BiAlSb2Te6 in R3m, +1.6% isotropic strain within the (0001) plane by r2SCAN+D3(BJ) => mean atomic volume 32.3 Å³/atom
Ge7Si5 in R3 by PET-OMat-S (machine-learned potential) => mean atomic volume 22.2 Å³/atom
CuLi2Sb in Fm-3m by PBE+D4 => mean atomic volume 15.3 Å³/atom
InGaAsSb in Pmm2 by DFT (PBE) => mean atomic volume 29.8 Å³/atom
LiTaO3 in Pnma by DFT (r2SCAN) => mean atomic volume 10.1 Å³/atom [lab value: LiTaO3 (R3c): volume = 10.57 Å³/atom (293 K, diffraction)]
Co3NiAl4 in R3 by DFT (PBEsol) => mean atomic volume 11.9 Å³/atom
Hf3Sn3N8 in R-3m by DFT (PBEsol) => mean atomic volume 13.1 Å³/atom
Sr2CaZr2O7 in I4mm by MACE-MPA-0+D3(BJ) (machine-learned potential) => mean atomic volume 14.9 Å³/atom